At the r2SCAN level, the copper manganese tin oxide Cu₂MnSnO₄ (I4̄2m) (remark: doubtful) shows an electronic DOS in a window of about ±0.2 eV centered on the Fermi energy of 0.335 states/eV per atom and a spin polarization near the Fermi level of 67.90 %.

At the LAK level, the Ti-Ta-Al compound TiTaAl₆ (Cmmm) (+3% isotropic strain within the (010) plane) shows an electronic DOS in a window of about ±0.2 eV centered on the Fermi energy of 0.314 states/eV per atom.

At the WC level, fluorite-type LuH2 (Fm-3m) shows an electronic DOS in a window of about ±0.2 eV centered on the Fermi energy of 0.195 states/eV per atom and an average electron speed at the Fermi level of 7.122 10⁵ m/s.

According to PBE, B2 GaCo (Pm3̄m) has an electronic DOS in a window of about ±0.2 eV centered on the Fermi energy of 0.621 states/eV per atom and an average electron speed at the Fermi level of 2.489 10⁵ m/s.

At the PBE level, GdB₆ (gadolinium hexaboride) (Pm3̄m) (remark: doubtful) shows an electronic DOS in a window of about ±0.2 eV centered on the Fermi energy of 0.283 states/eV per atom and a spin polarization near the Fermi level of -68.07 %.

At the LAK level, WC-type niobium(III) nitride (P6̄m2) (under biaxial strain of -4.5% in the (0001) plane, other dimensions fixed) shows an electronic DOS in a window of about ±0.2 eV centered on the Fermi energy of 0.060 states/eV per atom, a strain energy Es of 123.4 meV atom⁻¹ and a mean in-plane stress (negative in compression) of -42.96 GPa.

At the rev-vdW-DF2 level, the lead tin telluride PbSnTe₃ (R3m) shows an electronic DOS in a window of about ±0.2 eV centered on the Fermi energy of 0.541 states/eV per atom.

According to PBE, the Sc-Hf compound ScHf₅ (P6̄2m) has an electronic DOS in a window of about ±0.2 eV centered on the Fermi energy of 0.706 states/eV per atom.

At the r²SCAN+D3(BJ) level, InBi (indium monobismuthide) (P4/nmm) shows an electronic DOS in a window of about ±0.2 eV centered on the Fermi energy of 0.267 states/eV per atom.

At the r²SCAN+rVV10 level, TaSe2 (P63/mmc) (on the lattice of TaS2) shows an electronic DOS in a window of about ±0.2 eV centered on the Fermi energy of 0.629 states/eV per atom.

According to PBEsol, the W-Co-Pt-Ni compound WCo₃PtNi₃ (P4̄m2) (uniaxially strained by +1% along [110]) has an electronic DOS in a window of about ±0.2 eV centered on the Fermi energy of 1.088 states/eV per atom, a spin polarization near the Fermi level of -43.22 %, a largest atomic spin magnetic moment of 0.922 Bohr magnetons, a strain energy Es of 1.190 meV atom⁻¹ and a stress along the uniaxial loading direction (positive for tension) of 3.443 GPa.

At the rev-vdW-DF2 level, the Tl-Ga-Bi compound TlGaBi₂ (P4/mmm) (remark: doubtful: the k-mesh, or the interpolation on it, may be too coarse) shows an electronic DOS in a window of about ±0.2 eV centered on the Fermi energy of 0.449 states/eV per atom and an average electron speed at the Fermi level of 6.287 10⁵ m/s.

At the PBE level, SrGeCO (P3m1) shows an electronic DOS in a window of about ±0.2 eV centered on the Fermi energy of 0.994 states/eV per atom and an average electron speed at the Fermi level of 1.977 10⁵ m/s.

According to PBEsol, SiSn (P6₃/mmc) has an electronic DOS in a window of about ±0.2 eV centered on the Fermi energy of 0.522 states/eV per atom, an average electron speed at the Fermi level of 10.55 10⁵ m/s and a ΔE (vs. R3m phase) of 171.6 meV atom⁻¹.

At the r2SCAN level, the Pt-Ni-Al compound Pt₃NiAl₄ (R3) shows an electronic DOS in a window of about ±0.2 eV centered on the Fermi energy of 0.179 states/eV per atom.

At the PBEsol level, PbCaNbSnO6 (F-43m) shows an electronic DOS in a window of about ±0.2 eV centered on the Fermi energy of 0.495 states/eV per atom.

At the r2SCAN level, Hf₄BNS₂ (P3̄m1) (remark: doubtful) shows an electronic DOS in a window of about ±0.2 eV centered on the Fermi energy of 0.115 states/eV per atom.

At the PBE+SOC level, Eu3GaO (Pm-3m) (+3% uniaxial strain along [111]) (remark: doubtful) shows an electronic DOS in a window of about ±0.2 eV centered on the Fermi energy of 1.788 states/eV per atom.

According to PBE, Hg (quicksilver) (P6/mmm) has an electronic DOS in a window of about ±0.2 eV centered on the Fermi energy of 0.142 states/eV per atom and an average electron speed at the Fermi level of 9.736 10⁵ m/s.

According to PBEsol, the iridium palladium nickel silicide IrPdNi₂Si₄ (Pm) has an electronic DOS in a window of about ±0.2 eV centered on the Fermi energy of 0.283 states/eV per atom.

According to r2SCAN, B3SbP4 (P-4m2) (on the lattice of B3AlP4) has an electronic DOS in a window of about ±0.2 eV centered on the Fermi energy of 0.375 states/eV per atom.

According to PBEsol, Rh (elemental rhodium) (Fm3̄m) (at a pressure of 5 GPa) has an electronic DOS in a window of about ±0.2 eV centered on the Fermi energy of 1.222 states/eV per atom, an average electron speed at the Fermi level of 6.394 10⁵ m/s and a melting temperature of 2411 K. Measurements on Rh (Fm-3m) at ambient pressure find a melting point of 2233 K (secondary reference point).

According to vdW-DF2, NiAg₂GeO₄ (Pmm2) has an electronic DOS in a window of about ±0.2 eV centered on the Fermi energy of 0.238 states/eV per atom, a spin polarization near the Fermi level of 52.80 % and a largest atomic spin magnetic moment of 0.808 Bohr magnetons.

According to PW91, VGe₂ (vanadium digermanide) (P6₄22) (in the VSi₂ lattice) has an electronic DOS in a window of about ±0.2 eV centered on the Fermi energy of 0.580 states/eV per atom.